Calculated properties

Calculations on ScRh3B2 [P6/mmm] with DFT (PBE) yield a calculated density of 8.15 g/cm^3, a formation energy ΔEcp relative to the most competing phases of 27 meV per atom, a cohesive energy per atom of 6.29 eV/atom and a D(EF) of 0.45 per eV per atom.

Calculations on Fe₄O₅ [#87] with r²SCAN+U yield a maximum on-site magnetic moment of 3.70 μB, a volume magnetization μ0M of 0.00 T and a magnetic energy difference ΔE = E_other − EFM (lowest-energy other order) of -89 meV per magnetic atom.

With DFT (PBE), we obtain for SrCa2CrO5 [I4/mcm] a calculated density of 4.05 g/cm^3, a formation energy ΔEcp relative to the most competing phases of 60 meV per atom and a cohesive energy per atom of 5.39 eV/atom.

Calculations on CuMnO₃ [#8] with r2SCAN meta-GGA yield a calculated density of 6.01 g/cm^3, a formation energy ΔEcp relative to the most competing phases of 80 meV per atom and a cohesive energy per atom of 4.56 eV/atom.

With r²SCAN+rVV10, we obtain for defect chalcopyrite cadmium indium telluride a calculated density of 5.73 g/cm^3, a formation energy ΔEcp relative to the most competing phases of -18 meV per atom and a cohesive energy per atom of 2.85 eV/atom. Experiment gives CdIn2Te4 (I-4) a density of 5.9 g/cm³ (defect chalcopyrite).

With r2SCAN meta-GGA, we obtain for Rb₂NiAs₂ [#63] a formation energy ΔEcp relative to the most competing phases of 19 meV per atom.

With DFT (PBE), we obtain for Lu₇Pt₂Sb₂ [#44] a volume of 26 Å³ per atom.

Calculations on Ti₂MnCo₂Sb₃ [#144] with r2SCAN meta-GGA yield a formation energy per atom of -0.4 eV/atom.

Calculations on CrVO4-type VPO4 [Cmcm] with HSE06 hybrid DFT yield a computed direct band gap of 3.20 eV.

With r2SCAN meta-GGA, we obtain for LaCu₆Si₂ [#63] (spin polarisation off) a formation energy per atom of -0.2 eV/atom.

With DFT (PBE), we obtain for La2CoTiO6 [P21/c] a volume of 12 Å³ per atom.

With r2SCAN meta-GGA, we obtain for CrTiSbO₆ [#102] a maximum on-site magnetic moment of 2.40 μB, a volume magnetization μ0M of 0.00 T and a magnetic energy difference ΔE = E_other − EFM (lowest-energy other order) of -5 meV per magnetic atom.

Calculations on Co2RhO6 [P-31m] with r2SCAN meta-GGA yield a magnetization M of 0.1 μB/atom.

With r2SCAN meta-GGA, we obtain for Ca₂YAs₂ [#164] a formation energy per atom of -1.3 eV/atom.

With HSEsol, we obtain for Sr₃BiO₃Br₃ [#25] a magnetization M of 0.0 μB/atom.

Calculations on Sc₂BeSi₂ [#127] with r2SCAN meta-GGA yield a calculated density of 3.17 g/cm^3, a formation energy ΔEcp relative to the most competing phases of 103 meV per atom, a cohesive energy per atom of 4.84 eV/atom and a D(EF) of 0.24 per eV per atom.

Calculations on EuMgF₄ [#63] with r2SCAN meta-GGA yield a formation energy per atom of -3.9 eV/atom.

Calculations on LiAgO [#139] with r²SCAN+rVV10 yield a magnetization M of 0.0 μB/atom.

Calculations on Mn₃Fe₉B₂P₄ [#189] with DFT (PBE) yield a maximum on-site magnetic moment of 2.24 μB, a volume magnetization μ0M of 1.50 T, an abs((N_↑ − N_↓)/(N_↑ + N_↓)) at EF of 42 % and a magnetic energy difference ΔE = E_other − EFM (lowest-energy other order) of 89 meV per magnetic atom.

Calculations on delafossite silver chromite (start: HSE06) with G0W0 from HSE06 yield a HSE06+G0W0 band gap of 3.44 eV, a G0W0/HSE06 lowest spin-allowed direct bandgap of 3.80 eV, a CBM exchange splitting (G0W0, HSE06 starting point) of 0.00 eV and a VBM exchange splitting ΔEex (G₀W₀/HSE06) of 0.00 eV. Experiment gives it a band gap of 1.68 eV.

With r²SCAN+rVV10, we obtain for BeSbF₅ [#62] a formation energy per atom of -2.9 eV/atom.

Calculations on B2 VRu [#221] with DFT (PBE) yield a volume of 14 Å³ per atom. Experimentally, it has a volume of 13.37 Å³/atom (diffraction).

With DFT (PBE), we obtain for LuCoS [#216] a magnetization M of 0.0 μB/atom.

With r²SCAN+U, we obtain for CsCr(SO₄)₂ [#12] a formation energy per atom of -1.9 eV/atom.